AlAsCdO in Pca2_1, #29 by GW (G0W0@r2SCAN) -> calculated band gap 1.19 eV
CoCuMo6 in Pm-3, #200 by HISS -> calculated band gap 0.00 eV
MgPt2SrTa in I-4m2, #119 by DFT-HSE06 -> calculated band gap 0.00 eV
AgBeCuGeS4 in I-4, #82 by DFT-HSE06 -> calculated band gap 1.71 eV
HfN2Nb in P-6m2, #187, (1,1) superlattice by DFT-PBEsol -> calculated band gap 0.00 eV
AuCaLi in Imm2, #44, under 6 GPa pressure by DFT-r2SCAN -> calculated band gap 0.00 eV; vs experiment: AuCaLi (Pnma) at ambient pressure: band gap 0 eV (metallic, no gap)
AlAs2GaInSb in Cm, #8 by DFT-HSE06 -> calculated band gap 0.21 eV
yttrium indium oxide in Pnma, #62, biaxially strained by +0.8% in the (010) plane by DD-r2SCANH -> calculated band gap 5.27 eV; vs experiment: unstrained YInO3 (P63cm): band gap 3.8 eV (powder, diffuse reflectance edge)
AgAsKRb in P2_1/m, #11 by DD-PBE0 -> calculated band gap 2.00 eV
AlMgNiPd in I4/mmm, #139 by PBEsol+DMFT -> calculated band gap 0.00 eV
AgMnInS3 in P1 by N12 -> calculated band gap 0.89 eV
As3Ge4Li4P in R3m, #160 by DFT-HSE06 -> calculated band gap 0.44 eV
sodium hydrosulfide in C2, #5 by HSEsol -> calculated band gap 4.14 eV
monoclinic Cu2GeS3 in Cc, -0.75% biaxial strain in the (001) plane by r2SCAN+D3(BJ)-ATM -> calculated band gap 0.51 eV; vs experiment: unstrained Cu2GeS3 (Cc): band gap 1.65 eV (powder, 295 K, quantum-efficiency edge)
hexagonal Sb2Te, biaxially strained by +1% in the (0001) plane by rVV10 -> calculated band gap 0.00 eV
β-HfMo2O8 in C2/c, -1% biaxial strain in the (001) plane by DFT-PBEsol -> calculated band gap 2.92 eV
Cu6InSn in P-6m2, #187, at the lattice parameters of Ni6InSn by DFT-PBEsol -> calculated band gap 0.00 eV
GeIn2MgN4 in I-42m, #121 by DFT (LDA) -> calculated band gap 1.02 eV
C2FeN2SSe in Cm, #8 by DFT-HSE06 (remark: not the ground state) -> calculated band gap 2.46 eV
Cd2Zn5Te7 in R3m by PBE0 -> calculated band gap 2.40 eV
BeCdSeTe in Pmm2, #25 by PBEsol0 -> calculated band gap 2.41 eV
WRu3Si2 in P4/mmm by HSEsol -> calculated band gap 0.00 eV
MgSnS3 in R-3 by r2SCAN+D3(BJ) -> calculated band gap 1.89 eV
AgO6Y3 in P2/m, #10 by DFT-HSE06 -> calculated band gap 2.39 eV